Computed values

## monoclinic AuSb3Sn2 (No. 8)
PBEsol results
a: 7.922 Å
unit-cell edge length b: 13.70 Å
c-axis length: 7.838 Å
crystallographic density D_x: 6.640 g/cc
⟨d_NN⟩: 2.735 Å
cell angle beta (conventional cell): 109.9 deg

## tetragonal NbO4Rb3 (No. 121)
HSE06 results
a: 5.948 Å
c-axis length: 11.13 Å
crystallographic density D_x: 3.486 g/cc
⟨d_NN⟩: 2.212 Å
shortest Rb–X distance (X in the first shell): 2.780 Å
longest center-to-vertex distance in the Rb coordination polyhedron: 2.894 Å

## B20 MnSi (P213)
PBEsol results
a: 4.483 Å
crystallographic density D_x: 6.119 g/cc
⟨d_NN⟩: 2.267 Å
shortest Mn–X distance (X in the first shell): 2.267 Å
longest center-to-vertex distance in the Mn coordination polyhedron: 2.750 Å
measured: a = 4.6 Å (cubic B20), density 5.826 g/cm³ (X-ray)

## trigonal La3Lu2O9Y (No. 156)
HSE06 results
a: 3.773 Å
c-axis length: 17.87 Å
crystallographic density D_x: 7.534 g/cc
⟨d_NN⟩: 2.321 Å
shortest Lu–X distance (X in the first shell): 2.179 Å
longest center-to-vertex distance in the Lu coordination polyhedron: 2.230 Å

## WNb (Cmme)
r²SCAN results
a: 3.210 Å
unit-cell edge length b: 4.570 Å
c-axis length: 9.178 Å
crystallographic density D_x: 13.65 g/cc
⟨d_NN⟩: 2.748 Å
shortest distance between tungsten and a neighbouring atom: 2.704 Å

## monoclinic Be2Se3Zn (No. 9)
HSE06 results
a: 6.512 Å
unit-cell edge length b: 11.32 Å
c-axis length: 6.497 Å
crystallographic density D_x: 4.699 g/cc
⟨d_NN⟩: 2.261 Å
cell angle beta (conventional cell): 109.1 deg

## tetragonal As2NbSn2Ti (No. 99), +4.5% (001) biaxial strain
r²SCAN results
a: 4.006 Å
c-axis length: 7.945 Å
crystallographic density D_x: 6.876 g/cc
⟨d_NN⟩: 2.718 Å
shortest Nb–X distance (X in the first shell): 2.693 Å
longest center-to-vertex distance in the Nb coordination polyhedron: 2.996 Å

## TaV7 (I4/mmm), at 12 GPa
r²SCAN results
a: 4.198 Å
c-axis length: 11.92 Å
crystallographic density D_x: 8.497 g/cc
⟨d_NN⟩: 2.546 Å
shortest Ta–X distance (X in the first shell): 2.608 Å
longest center-to-vertex distance in the Ta coordination polyhedron: 2.608 Å

## β-CrO4P (No. 63), spins antiparallel between neighbouring (001) planes
PBEsol results
a: 5.186 Å
unit-cell edge length b: 7.811 Å
c-axis length: 6.030 Å
crystallographic density D_x: 3.997 g/cc
⟨d_NN⟩: 1.607 Å
measured: CrO4P (Cmcm): a = 5.165, b = 7.75, c = 6.131 Å (on the paper's own axes)

## tetragonal CoNi4Pt5 (No. 123)
PBEsol results
a: 2.673 Å
c-axis length: 17.97 Å
crystallographic density D_x: 16.41 g/cc
⟨d_NN⟩: 2.604 Å
shortest Pt–X distance (X in the first shell): 2.601 Å
longest center-to-vertex distance in the Pt coordination polyhedron: 2.673 Å

## trigonal Hf3SSeTe4 (No. 156), +1.6% (0001) biaxial strain
r²SCAN+D3(BJ) results
a: 3.931 Å
c-axis length: 19.50 Å
crystallographic density D_x: 7.363 g/cc
⟨d_NN⟩: 2.768 Å
shortest Hf–X distance (X in the first shell): 2.571 Å
longest center-to-vertex distance in the Hf coordination polyhedron: 2.893 Å

## hexagonal CaGeMg (No. 189)
r²SCAN results
a: 7.306 Å
c-axis length: 4.477 Å
crystallographic density D_x: 3.298 g/cc
⟨d_NN⟩: 2.896 Å
shortest Mg–X distance (X in the first shell): 2.781 Å
longest center-to-vertex distance in the Mg coordination polyhedron: 3.500 Å